Simulation summary

monoclinic MgMnBi2S4Cl2 (space group C2/m), neutral vacant S site (Va_{S}) (4-fold site), 30-site supercell by GW (G₀W₀@r2SCAN) (remark: not the ground state) -> computed maximum gap around the Fermi energy 1.789 eV, computed occupied-unoccupied gap 1.789 eV
CsRbPdS2 (space group Imm2), (010) surface, 11.0 Å film by r2SCAN+SOC -> electron affinity 3.4 eV
trigonal platinum ditelluride (PtTe2) (space group P-3m1) by MS1 -> electronic DOS in a window of about ±0.4 eV centered on the Fermi energy 0.383 states/eV per atom
tetragonal AlBN2 (space group P-4m2), (100)-oriented surface, 4.2 Å slab by TASK -> valence band maximum below the vacuum level 5.4 eV
PbCdSnTe3 (space group P1), neutral Pb-on-Te antisite (next to 3 Cd, 2 Pb and 1 Sn), 36-atom cell, from the pure elements by MACE-MPA-0 (machine-learned potential) -> defect formation energy 1.3 eV
tetragonal SrIr2SnSb (space group P4/nmm) by optB88-vdW (remark: doubtful: it includes the strain energy of another functional's geometry) -> formation energy per atom -0.3 eV/atom
β-lithium orthotantalate (space group C2/c), Pd on the Li site (Pd_{Li}) (site 1 of 3), 1 of 12 replaced by r2SCAN-L -> computed occupied-unoccupied gap 0.755 eV
tetragonal FeCoRu2Ga4 (space group I4mm) by r2SCAN (remark: doubtful) -> magnetization M 0.2 μ_B/atom
pyrite-type SiN2 by HSE06 -> cell length a 4.419 Å; vs experiment: a = 4.437 Å
trigonal HfTa2NbN4 (space group P3m1) by PET-OMat-S (machine-learned potential) -> min. optical phonon freq. at Γ (imag. as negative) 87.83 cm⁻¹
α-LiAlSi2O6, (001)-oriented surface, 7.4 Å slab by HSE06 -> valence band maximum below the vacuum level 7.3 eV
Hf3PtCu2Zn3 (space group P31m), neutral C interstitial, 27-atom cell by r2SCAN-L -> electronic DOS in a window of about ±0.4 eV centered on the Fermi energy 0.603 states/eV per atom